First-principles data

PW91 run on ordered Hf₀.₅Ti₀.₅Si₂ in Amm2, no. 38, ε_biax = +1.5% in the (001) plane finished: V/N = 15.8 Å3/atom
DFT (PBEsol) run on ordered ScTa₀.₅Nb₀.₅O₄ in P2, no. 3, ε_[100] = -1.2%, uniaxial finished: V/N = 11.5 Å3/atom
r2SCAN meta-GGA run on K₂PbCuCl₆ in Fm3̄m, no. 225 finished: V/N = 27.5 Å3/atom
optB88-vdW run on CoCu in P3m1, no. 156, ε_biax = +0.75% in the (0001) plane finished: V/N = 11.4 Å3/atom
DFT (PBE) run on zinc-blende FeN in F-43m finished: V/N = 9.5 Å3/atom; vs experiment: volume = 9.99 Å³/atom (diffraction)
CHGNet 0.3.0 (machine-learned potential) run on Ca2TiMoO6 in P4/mmm finished: V/N = 12.5 Å3/atom
DFT (PBEsol) run on SnSi₂O₆ in C222, no. 21 finished: V/N = 16.2 Å3/atom
DFT (PBEsol) run on Ti2Ta2VN5 in I4mm finished: V/N = 9.7 Å3/atom